Calculated properties

| Formula | Space group | Case | Theory | Result | experiment |
|---|---|---|---|---|---|
| Zn8Se7Te | R3m | - | PBEsol | lattice parameter a 4.027 Å; c lattice constant 78.87 Å; density 5.413 g cm⁻³; ⟨d_NN⟩ 2.449 Å; minimum first-shell coordination distance d_min of Se 2.426 Å; longest center-to-vertex distance in the Se coordination polyhedron 2.457 Å | - |
| Fe2Mn | Cmme | - | PBEsol | lattice parameter a 2.770 Å; unit-cell edge length b 3.921 Å; c lattice constant 11.87 Å; density 8.587 g cm⁻³; ⟨d_NN⟩ 2.389 Å; minimum first-shell coordination distance d_min of Fe 2.400 Å | - |
| ordered Rb0.5K0.5H2N | Pm | - | LDA | lattice parameter a 4.553 Å; unit-cell edge length b 3.687 Å; c lattice constant 6.095 Å; density 2.567 g cm⁻³; ⟨d_NN⟩ 1.465 Å; β (conventional cell) 98.19 deg | - |
| MgZnO2 | Pmn21 | - | PBE | lattice parameter a 3.299 Å; unit-cell edge length b 11.38 Å; c lattice constant 5.227 Å; density 4.120 g cm⁻³; ⟨d_NN⟩ 1.991 Å; minimum first-shell coordination distance d_min of O 1.980 Å | - |
| ordered Hf0.5Zr0.5NiSn | R3m | -1% uniaxial deformation along [0001] | LDA | lattice parameter a 4.247 Å; c lattice constant 20.54 Å; density 9.693 g cm⁻³; ⟨d_NN⟩ 2.569 Å; minimum first-shell coordination distance d_min of Ni 2.560 Å; longest center-to-vertex distance in the Ni coordination polyhedron 2.599 Å | - |
| HfZr2TiN4 | Pmm2 | +2% uniaxial strain along [100] | PBE | lattice parameter a 3.192 Å; unit-cell edge length b 5.384 Å; c lattice constant 5.383 Å; density 8.343 g cm⁻³; ⟨d_NN⟩ 2.220 Å; minimum first-shell coordination distance d_min of Ti 2.188 Å | - |
| wurtzite BeS | - | under 10 GPa pressure | PBE | lattice parameter a 3.335 Å; c lattice constant 5.506 Å; density 2.572 g cm⁻³; ⟨d_NN⟩ 2.048 Å; minimum first-shell coordination distance d_min of S 2.048 Å; longest center-to-vertex distance in the S coordination polyhedron 2.056 Å | BeS (F-43m) at ambient pressure: density = 2.4 g/cm³ (298 K) |
| ordered Sn0.25Ge0.25Si0.5O2 | Imm2 | - | r²SCAN | lattice parameter a 6.147 Å; unit-cell edge length b 6.307 Å; c lattice constant 5.740 Å; density 5.604 g cm⁻³; ⟨d_NN⟩ 1.802 Å; minimum first-shell coordination distance d_min of Ge 1.874 Å | - |
| GaVTe4 | P2/m | -1.5% uniaxial strain along [001] | PBE+D3(BJ) | lattice parameter a 6.342 Å; unit-cell edge length b 3.383 Å; c lattice constant 7.163 Å; density 6.855 g cm⁻³; ⟨d_NN⟩ 2.711 Å; minimum first-shell coordination distance d_min of V 2.675 Å | - |
| antiperovskite PtCr3N | - | - | PBE | lattice parameter a 3.838 Å; density 10.72 g cm⁻³; ⟨d_NN⟩ 2.078 Å; minimum first-shell coordination distance d_min of N 1.919 Å; longest center-to-vertex distance in the N coordination polyhedron 1.919 Å | a = 3.879 Å (experimental column of Table 9.1) |
| AlAuK2I6 | P4/mmm | under 2 GPa pressure | PBE | lattice parameter a 5.632 Å; c lattice constant 11.48 Å; density 4.847 g cm⁻³; ⟨d_NN⟩ 2.994 Å; minimum first-shell coordination distance d_min of Al 2.691 Å; longest center-to-vertex distance in the Al coordination polyhedron 2.816 Å | - |
| AlGaCo2O5 | P6_3/mmc | - | PBE+U | lattice parameter a 3.187 Å; c lattice constant 22.57 Å | - |
| ordered W0.5Mo0.5O3 | Imma | -0.5% isotropic strain within the (100) plane | r²SCAN | lattice parameter a 7.491 Å; unit-cell edge length b 7.450 Å; c lattice constant 7.999 Å; density 5.591 g cm⁻³; ⟨d_NN⟩ 1.810 Å; minimum first-shell coordination distance d_min of Mo 1.720 Å | - |
| Al2YLaO6 | R32 | - | PBEsol | lattice parameter a 5.309 Å; c lattice constant 12.85 Å; density 5.998 g cm⁻³; ⟨d_NN⟩ 1.983 Å; minimum first-shell coordination distance d_min of Y 2.275 Å; longest center-to-vertex distance in the Y coordination polyhedron 2.275 Å | - |
| NbNaO3 | R3m | +0.75% isotropic strain within the (0001) plane | PBE | lattice parameter a 5.674 Å; c lattice constant 6.926 Å; density 4.228 g cm⁻³; longest center-to-vertex distance in the O coordination polyhedron 2.133 Å; out-of-plane strain normal to (0001) -0.612 % | unstrained NbNaO3 (orthorhombic, Pbcm): density = 4.55 g/cm³ |
| Ru4Co | R-3m | -2.4% biaxial strain in the (0001) plane | PBE | lattice parameter a 2.610 Å; c lattice constant 32.72 Å; density 11.96 g cm⁻³; ⟨d_NN⟩ 2.601 Å; minimum first-shell coordination distance d_min of Ru 2.595 Å; longest center-to-vertex distance in the Ru coordination polyhedron 2.689 Å | - |
| PtNiGeSi | Pm | -1.2% biaxial strain in the (001) plane | PBE | lattice parameter a 5.410 Å; unit-cell edge length b 3.512 Å; c lattice constant 6.079 Å; density 10.19 g cm⁻³; ⟨d_NN⟩ 2.380 Å; minimum first-shell coordination distance d_min of Pt 2.441 Å | - |
| ordered In0.875Ga0.125As | Pm | -1.5% isotropic strain within the (001) plane | LDA | lattice parameter a 7.219 Å; unit-cell edge length b 4.169 Å; c lattice constant 14.16 Å; density 5.823 g cm⁻³; ⟨d_NN⟩ 2.548 Å; minimum first-shell coordination distance d_min of In 2.572 Å | - |
| ordered Sc0.5In0.25Al0.25N | Pmmm | -1.5% isotropic strain within the (001) plane | PBE | lattice parameter a 3.083 Å; unit-cell edge length b 4.444 Å; c lattice constant 6.383 Å; density 5.463 g cm⁻³; ⟨d_NN⟩ 2.153 Å; minimum first-shell coordination distance d_min of N 2.081 Å | - |
| SnTiTe4 | P2/m | -1% uniaxial deformation along [010] | PBE+D3(BJ) | lattice parameter a 6.191 Å; unit-cell edge length b 3.791 Å; c lattice constant 7.292 Å; density 6.578 g cm⁻³; ⟨d_NN⟩ 2.792 Å; minimum first-shell coordination distance d_min of Ti 2.752 Å | - |
| purple plague (Al2Au) | Fm-3m | - | PBEsol | lattice parameter a 6.000 Å; density 7.716 g cm⁻³; ⟨d_NN⟩ 2.598 Å | a = 6.01 Å (fluorite type), density = 7.5 g/cm³ (C1) |
| Ga5InP3As3 | Pm | -1.5% uniaxial deformation along [100] | PBEsol | lattice parameter a 6.782 Å; unit-cell edge length b 3.995 Å; c lattice constant 9.762 Å; density 4.905 g cm⁻³; ⟨d_NN⟩ 2.385 Å; minimum first-shell coordination distance d_min of Ga 2.317 Å | - |
| Ga2InLuO6 | P-3m1 | -2% isotropic strain within the (0001) plane | PBEsol | lattice parameter a 3.305 Å; c lattice constant 12.07 Å; density 7.638 g cm⁻³; ⟨d_NN⟩ 1.983 Å; minimum first-shell coordination distance d_min of Lu 2.178 Å; longest center-to-vertex distance in the Lu coordination polyhedron 2.178 Å | - |
| Ta2O5 | Pmm2 | - | PBE | lattice parameter a 3.866 Å; unit-cell edge length b 7.416 Å; c lattice constant 6.231 Å; density 8.216 g cm⁻³; ⟨d_NN⟩ 1.949 Å; minimum first-shell coordination distance d_min of O 1.929 Å | Ta2O5 (α, orthorhombic (low)): density = 8.3 g/cm³ |